| formula | symmetry | system | method | remark | result | expt. |
|---|---|---|---|---|---|---|
| HfGeSi4N8 | I-4 | - | PET-MAD-S 1.6 (machine-learned potential) | - | formation energy per atom -1.1 eV/atom | - |
| InAs | - | - | LAK | - | V/N 30 Å³ per atom | volume 27.79 Å³/atom (diffraction) |
| Si2C | Fd-3m | (001) surface, 8.1 Å film | DFT (PBEsol) | - | average nearest-neighbor distance ⟨dNN⟩ 2.000 Å; slab thickness between the outermost nuclei 6.018 Å; smallest interatomic separation 1.973 Å | - |
| RuNi | - | (101)-oriented film, thickness ≈ 8 Å, indexed as {111} in the underlying cubic cell, Al substituted for the outermost Ni | DFT (LDA) | - | computed electronic band gap 0.0 eV | - |
| A15 Ti3Au | - | substitutional Ag impurity at the Au site, 25% Ag doping | r2SCAN+rVV10 | - | density of states within about 0.4 eV of the Fermi energy 1.032 states/eV per atom | - |
| FeCoB | Fmmm | (110) surface, 5.3 Å film | DFT (PBEsol) | - | average nearest-neighbor distance ⟨dNN⟩ 2.029 Å; slab thickness between the outermost nuclei 4.629 Å; smallest interatomic separation 1.965 Å | - |
| 3C-SiC | - | (110) surface, film thickness: 6.2 Å, termination: H | SevenNet-l3i5 (machine-learned potential) | - | surface formation energy with respect to the bulk and H2 molecules -0.152 J/m2 | - |
| Mg2SSe | R3m | (11-20) surface, 4.1 Å film | DFT (r2SCAN) | - | EA 3.0 eV | - |
| monoclinic ordered Mg0.25Zn0.25Cd0.25Hg0.25Se | Pm | - | DFT (PBE) | - | isotropic aggregate VS 1.784 km/s; Debye temperature ΘD from the average sound velocity 197.1 K | - |
| LaFePtSi2 | I-4m2 | (100) surface, 4.1 Å film | DFT (PBE) | doubtful | surface energy per unit area 1.6 J/m2 | - |
| monoclinic Ge4CoSi11 | Cm | small pair separation | DFT (PBE) | doubtful: the moment doesn't fit the electron count, so bands are partly filled on this k-mesh | total magnetization of the cell 1.477 μ_B; highest spin magnetic moment among all atomic sites 0.787 μ_B | - |
| rhombohedral ordered In0.25Ga0.5Al0.25As | R3m | (11-20) surface, film thickness 8.3 Å | PET-OMAD-S (machine-learned potential) | - | surface energy per unit area 0.6 J/m2 | - |
| orthorhombic ordered Sc0.625Al0.375N | Cmm2 | neutral Sc-site vacancy (site 3 of 4), 32 atoms/cell | DFT (PBEsol) | doubtful | total magnetization of the cell 0.947 μ_B | - |
| Hf2InC MAX phase | - | substitutional O impurity at the C site, 1/8 substitution | DFT (LDA) | - | density of states within about 0.4 eV of the Fermi energy 0.279 states/eV per atom | - |
| tetragonal PtCuAl4 | P4/mmm | neutral Pt-on-Cu antisite defect, 24-atom cell, chemical potentials of the pure elements | DFT (PBE) | doubtful: it includes the strain energy of another functional's geometry | E_form -2.1 eV | - |
| trigonal AlBN2 | P3m1 | - | DFT (PBEsol) | - | static dielectric constant ε0 10 | - |
| rock-salt YBi | Fm-3m | (110) surface, film thickness 13.2 Å | DFT (PBEsol) | - | average nearest-neighbor distance ⟨dNN⟩ 3.078 Å; slab thickness between the outermost nuclei 11.49 Å; smallest interatomic separation 2.999 Å | - |
| Cd2SSe | R3m | neutral S vacancy (site 1 of 2), 32-atom cell, from the pure elements | optB88-vdW | doubtful: it includes the strain energy of another functional's geometry | E_form 2.7 eV | - |
| trigonal ordered GaSb0.5As0.5 | P3m1 | - | PW91 | - | computed electronic gap between occupied and empty levels 0.000 eV | - |
| tetragonal K2MgH4 | I4/mmm | +3.6% biaxial strain in the (001) plane | DFT (PBEsol) | - | unit-cell parameter a 4.135 Å; c lattice constant 13.17 Å | unstrained K2MgH4 (I4/mmm): a = 4.036, c = 13.592 Å (diffraction) |
| orthorhombic ordered In0.8Ga0.2P | Imm2 | - | DFT (PBEsol) | - | compression modulus 69 GPa | - |
| trigonal AgGaO2 | P3m1 | - | WC | - | ⟨vF⟩ 1.294 10⁵ m/s | - |
| θ-Al2Cu | I4/mcm | substitutional Cd impurity at the Al site, 1/16 substitution | DFT (LDA) | doubtful: it includes the strain energy of another functional's geometry | energy of substitution 0.7 eV | - |
| Ga3Al3As5Sb | P1 | - | DFT (r2SCAN) | - | unit-cell parameter a 4.073 Å; b-axis lattice constant 7.048 Å; c lattice constant 10.77 Å | - |